DFT results

Formula, Space group, measured, Theory, Remark, Result
Ti5Si3, P63/mcm, -, HSEsol, -, spin magnetic moment of Ti 0.00 μB
gamma-Ni₃₁Si₁₂, -, volume 11.01 Å³/atom (diffraction), OFR2, -, V/N 10.6 Å3/atom
Ce₁₅B₈N₂₅, R3̄c, -, r²SCAN+rVV10, -, spin magnetic moment of Ce 0.56 μB
α-silver gallate, R3̄m, -, vdW-DF3-opt2, -, isotropic shear modulus 47.6 GPa; isotropic modulus of elasticity E 129 GPa; isotropic Poisson's ratio 0.354; elastic stiffness coefficient c11 236 GPa; elastic stiffness coefficient c12 85.4 GPa; elastic stiffness coefficient c13 75.8 GPa
platinum(IV) selenide, P3̄m1, -, OFR2, "the same as without the splitting, since it is a metal in OFR2", highest Γ-point phonon frequency including LO-TO splitting 224 cm^-1
skutterudite cobalt triphosphide, -, -, r²SCAN0, -, elastic stiffness coefficient c33 363 GPa; elastic stiffness coefficient c44 136 GPa; elastic stiffness coefficient c66 136 GPa
alpha-germanium(II) selenide, -, volume 22.91 Å³/atom (diffraction), GGA-PBEsol, -, V/N 22.0 Å3/atom
NdPO4, P21/c, "shear modulus 61 GPa (monazite), Young's modulus 157 GPa (polycrystal)", LAK, -, isotropic shear modulus 59.5 GPa; isotropic modulus of elasticity E 154 GPa; isotropic Poisson's ratio 0.297; elastic stiffness coefficient c11 264 GPa; elastic stiffness coefficient c12 74.3 GPa; elastic stiffness coefficient c13 77.7 GPa
chalcopyrite magnesium silicon diphosphide, -, "a = 5.72, c = 10.12 Å (chalcopyrite, 298 K)", LDA, -, length of lattice vector a 5.680 angstrom; unit cell dimension c 10.051 angstrom
Ca3Fe2Si3O12, Ia-3d, "shear modulus 90 GPa (andradite garnet), C11 289 GPa (andradite, garnet, single crystal, 298 K, 96 mol% andradite), C12 92 GPa (andradite, garnet, single crystal, 298 K, 96 mol% andradite)", r²SCAN0, -, isotropic shear modulus 94.9 GPa; isotropic modulus of elasticity E 239 GPa; isotropic Poisson's ratio 0.259; elastic stiffness coefficient c11 306 GPa; elastic stiffness coefficient c12 94.9 GPa; elastic stiffness coefficient c13 94.9 GPa
lanthanum tetraboride, P4/mbm, "a = 7.3, c = 4.17 Å (ThB4 type)", r²SCAN+rVV10, -, length of lattice vector a 7.311 angstrom; unit cell dimension c 4.181 angstrom
baryte (barium sulphate), -, "refractive index 1.64 (barite, at 589.3 nm), size of the birefringence 0.012 (barytes, at 589 nm, gamma minus alpha)", HSE06, "of the electrons alone, at long wavelengths", refractive index 1.62; birefringence Δn 0.0131